Calculated properties

Calculations on monoclinic Sn3Se2Br2 in C2/m, No. 12 with the Wannier-Mott model (on r²SCAN's masses and permittivity) yield an exciton Bohr radius (Wannier-Mott model) of 34.3 angstrom and a Wannier-Mott exciton binding energy of 0.020 eV. With DD-r²SCANH, we obtain for orthorhombic sodium scandium titanium oxide NaScTi2O6 in Pmn21, No. 31 a calculated energy gap of 4.6 eV. As measured, ZrN (Fm-3m) has a bulk modulus of 248 GPa. With PBEsol, Reuss's bound at 300 K, we obtain for rock-salt zirconium nitride a Reuss lower bound on the bulk modulus at T = 300 K from GGA-PBEsol of 260.1 GPa. With r2SCAN meta-GGA, we obtain for orthorhombic Zn2Al3Sb3Se2 in Imm2, No. 44 a conduction-band effective mass of 0.14 m_0. Calculations on YBeCl in P-3m1 with r²SCAN+rVV10 yield a formation energy from the elements of -1.3 eV/atom. Calculations on monoclinic sodium thallium bismuth sulfide NaTlBi2S4 in P2/m, No. 10 with HSE06 hybrid DFT yield a calculated energy gap of 0.6 eV. With r2SCAN meta-GGA, we obtain for trigonal intermetallic NaLiHg2Bi2 in P-3m1, No. 164 an atomic volume of 28 Å³ per atom. With r2SCAN meta-GGA, we obtain for tetragonal rubidium potassium fluoride Rb4KF5 in I4/m, No. 87 a total magnetic moment per atom of 0.0 Bohr magnetons per atom. Calculations on SrZn2As2 in P-3m1 with r²SCAN with spin-orbit coupling yield a valence-band-edge valley splitting calculated with r²SCAN of 0.000 meV. Calculations on tetragonal MgCd(SCN)4 in I-4, No. 82 with DD-r²SCANH with spin-orbit coupling yield an Eg^dir − Eg (DD-r2SCANH) of 0.13 eV. With r²SCAN+rVV10, we obtain for chalcopyrite cadmium silicon phosphide an atomic volume of 21 Å³ per atom. With DD-r²SCANH with spin-orbit coupling, we obtain for tetragonal calcium tungstate an Eg^dir − Eg (DD-r2SCANH) of 0.00 eV. With an optimally tuned hybrid (PBE-based, with a spin-orbit correction), we obtain for monoclinic tin(II) monofluorophosphate (SnPO3F) in P21/c, No. 14 a calculated lowest direct band gap minus fundamental band gap from the optimally tuned hybrid of 0.00 eV. Calculations on triclinic phosphorus oxynitride (PON) in P1, No. 1 with r2SCAN meta-GGA yield a density of 2.71 g/cm³ and a cohesive energy (E_coh) of 4.95 eV/atom. With r2SCAN meta-GGA, we obtain for cubic titanium cadmium nitride Ti3CdN in Pm-3m, No. 221 an electrical resistivity of a square nanowire 8 nm wide at 300 K (r2SCAN) of 71.9 micro-ohm cm. With r²SCAN+rVV10, we obtain for hexagonal intermetallic Ba4HgSn6 in P-6m2, No. 187 a signed spin polarisation of the current (majority +, minority −) of 0.0 % and a plasma frequency ratio (largest/intermediate) of 3.0. Calculations on tetragonal intermetallic PdCuBe2 in P4/mmm, No. 123 with r2SCAN meta-GGA yield a formation energy from the elements of -0.3 eV/atom. Calculations on Au2SO3 in R-3 with HSE06 hybrid DFT yield a calculated energy gap of 2.8 eV. With PBEsol, quasi-harmonic to first order, we obtain for L12 PaIr3 an αL (directional mean, 300 K, PBEsol) of 6.3 ppm/°C, a mean linear CTE (300–1000 K, PBEsol) of 6.5 ppm/°C and an average Grüneisen parameter at 300 K (PBEsol) of 2.15. Experimentally, Bi2Se3 (R-3m) has a band gap of 0.28 eV (tetradymite type). With HSE06 hybrid DFT, we obtain for rhombohedral Bi2Se3 in R-3m a calculated minimum direct band gap of 0.82 eV. Calculations on tetragonal intermetallic SrMg3Ga in P4/nmm, No. 129 with PBEsol, harmonic yield a minimum PBEsol ω_opt at Γ (< 0 if imaginary) of 67 cm^-1, a highest Γ-point phonon frequency without LO-TO splitting (PBEsol) of 257 cm^-1, a PBEsol frequency of the softest cell-doubling mode (negative values denote imaginary modes) of 36 cm^-1, a most negative phonon frequency (PBEsol, 0 if no imaginary modes) of 0 cm^-1, a highest phonon frequency calculated with PBEsol of 271 cm^-1 and a mean vibrational frequency calculated with the PBEsol functional of 151 cm^-1. With PBEsol, fully quasi-harmonic, we obtain for KSmO2 in R-3m a PBEsol orientation-averaged coefficient of linear thermal expansion α at 300 K in the full quasiharmonic approximation of 15.3 ppm/°C. Calculations on hexagonal lithium strontium arsenide LiSrAs in P-6m2, No. 187 with r2SCAN meta-GGA yield a density of 3.89 g/cm³, a signed distance to the hull of all other phases (positive above) of 90 meV atom⁻¹ and a cohesive energy (E_coh) of 3.20 eV/atom. Calculations on orthorhombic zinc tin sulfide ZnSnS2 in Pnma, No. 62 with r2SCAN meta-GGA yield a total magnetic moment per atom of 0.0 Bohr magnetons per atom. With r²SCAN, of the electrons alone, at long wavelengths, we obtain for rhombohedral SrCaNF in R3m, No. 160 an optical index n of 2.037 and a birefringence of 0.188. With r²SCAN+rVV10, we obtain for Pb3InTe4 in Pm-3m a formation energy from the elements of -0.4 eV/atom. Calculations on beta′-AgZn in Pm-3m, No. 221 with PBEsol with the coupling to phonons yield a Sommerfeld coefficient of 1.56 mJ/(mol K²). With HSE06 hybrid DFT, we obtain for Li2UF6 in P31m a calculated energy gap of 3.5 eV. Calculations on LiH in P63/mmc (temperature: 600, bands: hse06, carriers: holes, doping: 20) with strained cells' stresses (r²SCAN) yield an AMSET input longitudinal modulus of 85 GPa. With r2SCAN meta-GGA, we obtain for tetragonal strontium perrhenate (SrRe2O8) in P4/nbm, No. 125 a formation energy from the elements of -2.2 eV/atom. With r2SCAN meta-GGA, we obtain for monoclinic lithium iron cobalt phosphide LiFe2Co2P12 in C2/m, No. 12 an atomic volume of 14 Å³ per atom. Calculations on orthorhombic lithium nickel zinc silicide Li6NiZn2Si3 in Imm2, No. 44 with r2SCAN meta-GGA yield a density of 3.44 g/cm³, a signed distance to the hull of all other phases (positive above) of 23 meV atom⁻¹, a cohesive energy (E_coh) of 2.91 eV/atom and an electronic DOS g(EF) of 0.22 per eV per atom.